{"formula": "α-magnesium orthosilicate", "case": "under 3 GPa", "xc": "DFT (PBEsol)", "longest Mg bond length in the first coordination shell [Å]": 2.187, "relative volume change [%]": -2.251}
{"formula": "CsCl-type cobalt monosilicide", "sg": "Pm3̄m, No. 221", "case": "+2.4% (111) biaxial strain", "xc": "PET-OMat-S (machine-learned potential)", "remark": "without LO-TO splitting", "highest phonon wavenumber at q = 0 (without LO–TO splitting) [cm-1]": 308, "experimental value": "unstrained CoSi (P213): highest zone-centre phonon = 420 cm⁻¹ (single crystal, infrared reflectivity)"}
{"formula": "open-framework silicon (Si24)", "case": "-2.25% (001) biaxial strain", "xc": "PET-OMat-S (machine-learned potential)", "strain energy per atom [meV/atom]": 12.96, "average in-plane stress (σ_xx + σ_yy)/2 (tensile > 0) [GPa]": -4.253}
{"formula": "rhombohedral SnCd₂SiO₆", "sg": "R3, No. 146", "case": "-1.2% (101̄0) biaxial strain", "xc": "PET-OMat-S (machine-learned potential)", "strain energy per atom [meV/atom]": 2.544, "average in-plane stress (σ_xx + σ_yy)/2 (tensile > 0) [GPa]": -2.807}
{"formula": "orthorhombic Ga₃InAs₂Sb₂", "sg": "Cmm2, No. 35", "case": "+2% (001) biaxial strain", "xc": "PBE+D3", "strain energy per atom [meV/atom]": 5.333, "average in-plane stress (σ_xx + σ_yy)/2 (tensile > 0) [GPa]": 1.485}
{"formula": "monoclinic Zr₃Hf₃C₂N₂", "sg": "Pm, No. 6", "xc": "DFT (PBE)", "DOS near E_F (about ±0.2 eV) [states/eV per atom]": 0.585}
{"formula": "In2Sc3Al3N8", "sg": "Cm", "xc": "SevenNet-0 (machine-learned potential)", "B_0 [GPa]": 155}
{"formula": "tetragonal Ti₂ZrSr₃O₉", "sg": "P4/mmm, No. 123", "xc": "r2SCAN meta-GGA", "remark": "doubtful", "hole conductivity effective mass (directional harmonic mean) [mₑ]": 1.295}
{"formula": "tetragonal CoFeMn", "sg": "I4mm, No. 107", "case": "+2% uniaxial deformation along [100]", "xc": "DFT (PBEsol)", "remark": "doubtful", "c [Å]": 8.462}
{"formula": "Hf2Nb3CN4", "sg": "Cm", "xc": "PET-MAD-S 1.6 (machine-learned potential)", "Hill shear modulus [GPa]": 136.7, "Hill Young's modulus E_H [GPa]": 344.9, "ν_VRH": 0.261, "longitudinal wave velocity of the polycrystalline aggregate [km/s]": 6.422, "transverse sound velocity v_t of the polycrystalline aggregate [km/s]": 3.651, "Debye temperature from elastic constants [K]": 537.0}
{"formula": "beta-tungsten diphosphide", "xc": "DFT (PBEsol)", "longest P bond length in the first coordination shell [Å]": 2.160}
{"formula": "tetragonal Ti₂LaKO₆", "sg": "I4̄2m, No. 121", "case": "+0.8% (001) biaxial strain", "xc": "PET-OMat-S (machine-learned potential)", "strain energy per atom [meV/atom]": 1.425, "average in-plane stress (σ_xx + σ_yy)/2 (tensile > 0) [GPa]": 2.323}
{"formula": "Sr2HfSnO6", "sg": "Fm-3m", "xc": "DFT (PBE)", "formation energy per atom [eV/atom]": -2.74}
{"formula": "tetragonal ZnHgNiCr", "sg": "P4mm, No. 99", "case": "under 8 GPa", "xc": "DFT (PBEsol)", "DOS near E_F (about ±0.2 eV) [states/eV per atom]": 0.485, "mean carrier speed at the Fermi energy [10⁵ m/s]": 4.067, "spin polarization near the Fermi level [%]": -22.03, "max. atomic spin moment m_s [μ_B]": 3.166}
{"formula": "corundum-type In2O3", "sg": "R-3c", "case": "+4.5% shear strain between [1-100] and [0001]", "xc": "r2SCAN meta-GGA", "strain energy per atom [meV/atom]": 5.274, "shear stress τ [GPa]": 2.914}
{"formula": "orthorhombic SnAu", "sg": "Pnma, No. 62", "xc": "r2SCAN meta-GGA", "DOS near E_F (about ±0.2 eV) [states/eV per atom]": 0.398}
{"formula": "rock-salt TiN", "sg": "Fm-3m", "case": "-1.5% biaxial strain in the (110) plane", "xc": "MEAM (force field)", "strain energy per atom [meV/atom]": 9.180, "average in-plane stress (σ_xx + σ_yy)/2 (tensile > 0) [GPa]": -10.55}
{"formula": "cubic Ti₂SrPbO₆", "sg": "Fm3̄m, No. 225", "xc": "DFT (PBE)", "remark": "doubtful: it includes the strain energy of another functional's geometry", "formation energy per atom [eV/atom]": -2.71}
{"formula": "ScBiAl2O6", "sg": "R3", "xc": "MACE-MPA-0 (machine-learned potential)", "B_0 [GPa]": 148}
{"formula": "rock-salt quicklime", "sg": "Fm3̄m, No. 225", "case": "biaxially strained by +3% in the (001) plane, cell otherwise fixed", "xc": "HSE06 hybrid DFT", "calculated minimum direct band gap [eV]": 5.533, "experimental value": "unstrained CaO (NaCl structure, Fm-3m): smallest direct gap = 6.88 eV (2 K, at X)"}
{"formula": "CuAu-type PtNi", "xc": "DFT (PBE)", "DOS near E_F (about ±0.2 eV) [states/eV per atom]": 1.473, "mean carrier speed at the Fermi energy [10⁵ m/s]": 3.271, "spin polarization near the Fermi level [%]": -52.83, "max. atomic spin moment m_s [μ_B]": 0.711, "Drude ħω_p (rms average over x, y and z) [eV]": 6.907, "ab-plane unscreened plasma frequency [eV]": 7.043, "experimental value": "Ni0.5Pt0.5 (alloy, Fm-3m): ordered moment = 0.28 μB (for Ni, magnetic diffuse neutron scattering)"}
{"formula": "rhombohedral Nb₂Ti₃CN₄", "sg": "R3m, No. 160", "xc": "DFT (PBEsol)", "atomic volume [Å^3/atom]": 9.9}
{"formula": "orthorhombic Hf₂GeSiO₈", "sg": "Cmm2, No. 35", "case": "sheared by +1.8% between the [001] and [100] axes", "xc": "GLLB-SC", "hole conductivity effective mass (directional harmonic mean) [mₑ]": 2.261}
{"formula": "K2BrI", "sg": "P4/mmm", "xc": "PET-MAD-S 1.6+D3(BJ) (machine-learned potential)", "B_0 [GPa]": 15}
{"formula": "hexagonal nickel monoboride", "sg": "P6₃/mmc, No. 194", "case": "+2% (0001) biaxial strain", "xc": "DFT (PBEsol)", "(0001) out-of-plane strain [%]": -2.208}
{"formula": "Fe4AsP", "sg": "P4mm", "case": "+1.2% biaxial strain in the (001) plane", "xc": "DFT (PBEsol)", "net magnetic moment μ [μB/atom]": 0.00}
{"formula": "GaAgBr₄", "case": "2D slab", "xc": "HSE06 hybrid DFT", "calculated band-gap energy [eV]": 2.64}
{"formula": "orthorhombic NiNaTeO₄", "sg": "Imma, No. 74", "xc": "PBE+U", "max. atomic spin moment m_s [μ_B]": 1.780}
{"formula": "cubic Au₄NBr", "sg": "P4̄3m, No. 215", "xc": "DFT (PBEsol)", "lowest zone-center optical phonon frequency (negative if imaginary) [cm-1]": 21.14, "extraordinary minus ordinary refractive index": 0.000}
{"formula": "tetragonal Ga₄In", "sg": "P4/nbm, No. 125", "xc": "WC", "DOS near E_F (about ±0.2 eV) [states/eV per atom]": 0.380}
{"formula": "rutile (titanium dioxide)", "case": "under 7.5 GPa", "xc": "GW (G0W0@PBE)", "calculated band-gap energy [eV]": 3.16, "experimental value": "TiO2 (rutile, P42/mnm) at ambient pressure: band gap = 3.0 eV"}
{"formula": "tetragonal VTa₂C₃", "sg": "I4/mmm, No. 139", "case": "+1.5% (001) biaxial strain", "xc": "PET-OMat-S (machine-learned potential)", "strain energy per atom [meV/atom]": 9.853, "average in-plane stress (σ_xx + σ_yy)/2 (tensile > 0) [GPa]": 9.496}